First-principles data

[DFT (PBE)] Ge2 Hf1 O8 Sn1 [Cm, No. 8]: volume per atom = 13 A^3/atom
[DFT (PBE)] rammelsbergite (NiAs2) [Pnnm]: volume per atom = 17 A^3/atom; vs lab value: volume = 16.29 Å³/atom (diffraction)
[DFT (PBE)] C1 Ge1 [R-3m, No. 166]: volume per atom = 13 A^3/atom
[PET-OMAD-S+D3(BJ) (machine-learned potential)] hexagonal LaCl3 [P63/m, No. 176]: volume per atom = 26 A^3/atom
[PET-MAD-S 1.6 (machine-learned potential)] LiZn5 [P-62m]: volume per atom = 14 A^3/atom
[DFT-LDA] Sn2GeSiC2N8 [Pm]: volume per atom = 11 A^3/atom
[DFT (PBEsol)] B2 AgZn: volume per atom = 15 A^3/atom; vs lab value: volume = 15.72 Å³/atom (diffraction)
[SevenNet-l3i5 (machine-learned potential)] Li1 Nb1 S3 [R-3, No. 148]: volume per atom = 20 A^3/atom
[MACE-MPA-0+D3(BJ) (machine-learned potential)] GaAlN2 [P3m1]: volume per atom = 11 A^3/atom
[MACE-MPA-0 (machine-learned potential)] Cu2 Te2 Tl1 [I4/mmm, No. 139]: volume per atom = 26 A^3/atom
[DFT (PBE)] Nb1 Sn6 V5 Y1 [Cmm2, No. 35]: volume per atom = 19 A^3/atom
[MACE-MPA-0 (machine-learned potential)] Mg1 O3 Si1 [C2/m, No. 12]: volume per atom = 10 A^3/atom; vs lab value: Mg1 O3 Si1 (Pbca): volume = 10.41 Å³/atom (diffraction)
[r2SCAN+D4] TlGaS2 [P3m1]: volume per atom = 24 A^3/atom
[DFT (PBE)] CuPt-type In0.5Al0.5P: volume per atom = 24 A^3/atom
[MACE-MPA-0 (machine-learned potential)] La1 Sc1 Si1 [I4/mmm, No. 139]: volume per atom = 25 A^3/atom
[MACE-MPA-0 (machine-learned potential)] O6 Sr2 Ta1 Ti1 [P4/mmm, No. 123]: volume per atom = 13 A^3/atom